PBEsol run on Be₃ZnTe₄ in R3m finished: cell volume per atom = 24 Å³/atom
PBE run on In2CN in P4/mmm finished: cell volume per atom = 14 Å³/atom
PBE run on Cd₆S₅Te in P3m1 finished: cell volume per atom = 28 Å³/atom
LDA run on tellurium (Te) in C2/m finished: cell volume per atom = 31 Å³/atom; vs measured: Te (P3121): volume = 33.99 Å³/atom (diffraction)